Computed values

r²SCAN+U run on AcVO4 (I41/amd) finished: volume per atom = 16.4 Å3/atom
r2SCAN run on Ba7O2(O2)5 (I4mm) finished: volume per atom = 18.1 Å3/atom
r2SCAN run on PdSb2 (I4/mmm) finished: volume per atom = 24.5 Å3/atom; vs expt.: PdSb2 (Pa-3): volume = 22.45 Å³/atom (diffraction)
PBE0 run on Be₃Sc₂F₁₂ (Pbcn) finished: volume per atom = 14.6 Å3/atom
r2SCAN run on Mo₃O₃Cl₁₁ (Cm) finished: volume per atom = 27.2 Å3/atom
r2SCAN run on NbV2Al (Fm-3m) finished: volume per atom = 15.5 Å3/atom
r²SCAN+U run on Ba₂CoFeO₆ (R3̄m) finished: volume per atom = 12.8 Å3/atom
PBE run on SrCa2Br6 (C2/m) finished: volume per atom = 39.2 Å3/atom
HSE06 run on MnF₃ (C2/c) finished: volume per atom = 13.6 Å3/atom; vs expt.: volume = 12.55 Å³/atom (diffraction)
r2SCAN run on BaSnF₆ (R3̄) finished: volume per atom = 14.6 Å3/atom
PBE run on Nb₇Fe₃B₈ (P6/mmm) finished: volume per atom = 11.0 Å3/atom; vs expt.: volume = 11.01 Å³/atom (295 K, diffraction)
r2SCAN run on LuHf₂TaO₈ (P1) finished: volume per atom = 11.6 Å3/atom
r²SCAN+U run on CsFe₂O₄ (I4̄) finished: volume per atom = 19.2 Å3/atom
r²SCAN+U run on SrCeScO₄ (Cmc2₁) finished: volume per atom = 14.6 Å3/atom
r²SCAN+U run on CuNi3O4 (Cmmm) finished: volume per atom = 9.3 Å3/atom
HSE06+D3 run on Cu₇Al₇Cr₆Se₂₀ (C2) finished: volume per atom = 21.7 Å3/atom
r2SCAN run on Si₃P₄ (I4̄2m), NM calculation finished: volume per atom = 19.1 Å3/atom
r2SCAN run on CaRu2Ga2 (I4/mmm) finished: volume per atom = 18.1 Å3/atom
PBE run on CaAgAs (P6̄2m) finished: volume per atom = 21.8 Å3/atom; vs expt.: volume = 21.32 Å³/atom (diffraction)
r2SCAN run on KAuF₄ (I4/mcm) finished: volume per atom = 17.0 Å3/atom; vs expt.: volume = 17.01 Å³/atom (diffraction)
r2SCAN run on ZrWCo4Ga2 (R-3m) finished: volume per atom = 13.2 Å3/atom
HSE06 run on CuSi₂P₃ (Imm2) finished: volume per atom = 17.9 Å3/atom
PBEsol run on RbCdBrCl₂ (P4/mbm) finished: volume per atom = 28.3 Å3/atom
r2SCAN run on Sr3Zr2O7 (Cmc21) finished: volume per atom = 14.8 Å3/atom